First-principles data

HSE06+D3(BJ) run on C8H8I4 [P21/c, No. 14], +1% [010] uniaxial strain finished: atomic volume = 14.9 A^3/atom
r2SCAN run on In2Ce2La [Imm2, No. 44] finished: N(E) within ~0.2 eV of E_F = 1.102 states/eV per atom, spin polarization near the Fermi level = 48.18 %, maximum atom-resolved spin moment = 0.927 μ_B
r2SCAN run on NbTi3C2N2 [R-3m, No. 166] finished: atomic volume = 10.1 A^3/atom
PBEsol run on In4GaN4Bi [R3m] finished: atomic volume = 18.3 A^3/atom
SOGGA11 run on Ag4ZnMgSi2S8 [Amm2, No. 38] (remark: doubtful) finished: hole effective mass m_h* harmonically averaged over directions = 1.174 mₑ
r2SCAN run on SnAu2La [R-3m, No. 166] (remark: doubtful: it includes the strain energy of another functional's geometry) finished: formation energy = -0.74 eV atom⁻¹
rev-vdW-DF2 run on ZnMgSc6O2 [Fm-3m, No. 225], +0.8% equibiaxial strain in (110) finished: N(E) within ~0.2 eV of E_F = 0.487 states/eV per atom
rVV10 run on tin(IV) fluoride [C2/c, No. 15], under 1 GPa finished: atomic volume = 11.7 A^3/atom [experiment: SnF4 (I4/mmm) at ambient pressure: volume 13.01 Å³/atom (diffraction)]
r2SCAN run on VIr2HfO8 [C222, No. 21] finished: mass density = 8.401 g/cm^3, avg. NN distance r_NN = 1.946 Å, a-axis length = 5.518 Å, lattice parameter b = 9.628 Å, unit cell dimension c = 5.520 Å, average distance from the Ir site to its 6 nearest neighbors = 2.014 Å
r2SCAN run on Al3Sc9O2 [P-3m1, No. 164], -1.2% [11-20] uniaxial strain finished: atomic volume = 18.2 A^3/atom
rVV10 run on FeSnH [Pmma, No. 51] finished: atomic volume = 12.5 A^3/atom
PBEsol run on PtPbO4 [P2/m, No. 10] finished: computed energy gap = 0.00 eV
PET-OMat-S (machine-learned potential) run on FeCoLa2Si4 [Amm2, No. 38] finished: modulus of rigidity (Hill average) = 72.08 GPa, modulus of elasticity (Hill average) = 174.8 GPa, isotropic Poisson ratio (VRH) = 0.213, polycrystalline longitudinal elastic wave velocity v_l = 5.813 km s⁻¹, polycrystalline transverse sound velocity = 3.511 km s⁻¹, Debye temperature Θ_D from the average sound velocity = 441.6 K
PET-OMAD-S (machine-learned potential) run on Ga2Al6N4Sb3As [Cm], +4.5% uniaxial strain along [010] finished: energy difference ΔE with respect to the unstrained lattice = 13.50 meV/atom, uniaxial stress (tension positive) = 4.747 GPa
PET-OMat-S (machine-learned potential) run on GaCo3Fe2 [Cmmm, No. 65] finished: wavenumber of the lowest-lying optical phonon at the Brillouin zone centre (negative if imaginary) = 102.7 1/cm
HSE12s run on Zr2Ge [P4/nmm, No. 129] finished: N(E) within ~0.2 eV of E_F = 0.553 states/eV per atom